Simulation summary

Within PBE+D3(BJ), Cd2ZnSe3 (I-4m2) is found to have an average volume per atom of 26.8 Å^3/atom.
Within PBE, rhombohedral ordered In$_{0.6}$Ga$_{0.2}$Sc$_{0.2}$N (R3m, rhombohedral) is found to have an average volume per atom of 15.0 Å^3/atom.
Cu2ZnSnS4 (I-4) (+1.5% uniaxial strain along [100]) was studied in PET-OMAD-S+D3(BJ) (machine-learned potential), where its average volume per atom equals 18.8 Å^3/atom. As measured, unstrained Cu2ZnSnS4 (I-4) has a volume of 20.02 Å³/atom (293 K, diffraction).
orthorhombic ZnAuAg$_2$ (Pmm2, orthorhombic) was studied in PET-OMat-S (machine-learned potential), where its average volume per atom equals 17.1 Å^3/atom.
Within PBEsol, Hf2ZrTiN4 (P2/m) is found to have an average volume per atom of 11.1 Å^3/atom.
rhombohedral MgSnAs$_2$ (R3m, rhombohedral) (+1.5% uniaxial strain parallel to [11-20]) was studied in PBE, where its average volume per atom equals 29.4 Å^3/atom.
cubic CaTe$_2$ (Pa-3, cubic) was studied in PET-OMat-S+D3(BJ) (machine-learned potential), where its average volume per atom equals 34.7 Å^3/atom.
A15 V$_3$Pb was studied in PBE, where its average volume per atom equals 15.8 Å^3/atom. As measured, it has a volume of 15.04 Å³/atom (diffraction).
hcp V (P6$_3$/mmc, hexagonal) was studied in PBE, where its average volume per atom equals 13.8 Å^3/atom. Experiment gives V (Im-3m) a volume of 13.83 Å³/atom (diffraction).
G-phase Zr$_6$Co$_{16}$Ge$_7$ was studied in PBE, where its average volume per atom equals 13.3 Å^3/atom.
Within PBEsol, hexagonal Ag$_4$Bi$_3$Sb (P-6m2, hexagonal) is found to have an average volume per atom of 24.3 Å^3/atom.
AgPb3 (I4/mmm) (+0.75% biaxial strain in the (100) plane) was studied in PBE, where its average volume per atom equals 28.7 Å^3/atom.
beta-SrSi$_2$ (-1.2% uniaxial strain parallel to [001]) was studied in PBE, where its average volume per atom equals 22.7 Å^3/atom. As measured, unstrained SrSi2 (I41/amd) has a volume of 22.63 Å³/atom (diffraction).
tetragonal FePt$_2$Ni$_9$ (P4/mmm, tetragonal) ((110)-plane biaxial strain: +2%) was studied in EAM (force field), where its average volume per atom equals 11.5 Å^3/atom.
orthorhombic ordered Sn$_{0.25}$Ge$_{0.5}$Si$_{0.25}$O$_2$ (Immm, orthorhombic) (+1.5% uniaxial strain parallel to [001]) was studied in SevenNet-0 (machine-learned potential), where its average volume per atom equals 10.2 Å^3/atom.
h-BN (P63/mmc) was studied in LDA, where its average volume per atom equals 8.8 Å^3/atom. In experiments on it, the volume is 9.04 Å³/atom (diffraction).
AuCu3-type ScIn$_3$ was studied in PBEsol, where its average volume per atom equals 22.1 Å^3/atom. Experiment gives ScIn3 (Pm-3m) a volume of 22.18 Å³/atom (diffraction).
LaZn2SnAs (P4/nmm) was studied in PBEsol, where its average volume per atom equals 21.5 Å^3/atom.
Within PET-MAD-S 1.6 (machine-learned potential), GeSi2O6 (C2) (-2% biaxial strain in the (001) plane) is found to have an average volume per atom of 12.6 Å^3/atom.
hexagonal MoP (P-6m2, hexagonal) (pressure: 10 GPa) was studied in LDA, where its average volume per atom equals 13.5 Å^3/atom. Measurements on MoP (P-6m2) at ambient pressure find a volume of 14.35 Å³/atom (diffraction).
monoclinic ScGa$_2$Y$_3$N$_6$ (C2/m, monoclinic) was studied in SevenNet-0 (machine-learned potential), where its average volume per atom equals 12.7 Å^3/atom.
trigonal TiSnS$_4$ (P-3m1, trigonal) ((0001)-plane biaxial strain: +1.6%) was studied in LDA, where its average volume per atom equals 19.9 Å^3/atom.
tetragonal TeMoO$_6$ (P4mm, tetragonal) was studied in PBEsol (remark: doubtful), where its average volume per atom equals 13.7 Å^3/atom.
trigonal RbAu$_3$Se$_2$ (P-3m1, trigonal) was studied in PBE, where its average volume per atom equals 32.1 Å^3/atom. Measurements on RbAu3Se2 (P-3m1) find a volume of 28.17 Å³/atom (diffraction).
sidorenkite (Na$_3$MnCPO$_7$) (+1.6% uniaxial strain parallel to [010]) was studied in MACE-MPA-0 (machine-learned potential), where its average volume per atom equals 12.7 Å^3/atom. In the lab, unstrained Na3MnCPO7 (P21/m) shows a volume of 12.01 Å³/atom (300 K, diffraction).
orthorhombic ordered Si$_{0.5}$Ge$_{0.5}$ (Pnma, orthorhombic) (+3% uniaxial strain parallel to [010]) was studied in MACE-MPA-0 (machine-learned potential), where its average volume per atom equals 22.2 Å^3/atom.
Within Vashishta (force field), 27R-SiC (+1.6% uniaxial strain parallel to [11-20]) is found to have an average volume per atom of 10.4 Å^3/atom. In the lab, unstrained SiC (27-layer polytype, R3m) shows a volume of 10.34 Å³/atom (diffraction).
Within PET-OMat-S (machine-learned potential), trigonal B$_3$NAsSb (P3m1, trigonal) is found to have an average volume per atom of 12.9 Å^3/atom.
Within PET-MAD-S 1.6 (machine-learned potential), SbGaPAs (R3m) is found to have an average volume per atom of 28.2 Å^3/atom.
Within r2SCAN, bcc Mo is found to have an average volume per atom of 15.7 Å^3/atom. When Mo (Im-3m) is measured, the volume is 15.59 Å³/atom (diffraction).
Within PBEsol, rhombohedral ordered In$_{0.5}$GaAl$_{0.5}$O$_3$ (R3, rhombohedral) is found to have an average volume per atom of 10.1 Å^3/atom.
tetragonal Ba$_2$HfPbO$_6$ (P4/mmm, tetragonal) was studied in MACE-MPA-0 (machine-learned potential), where its average volume per atom equals 15.6 Å^3/atom.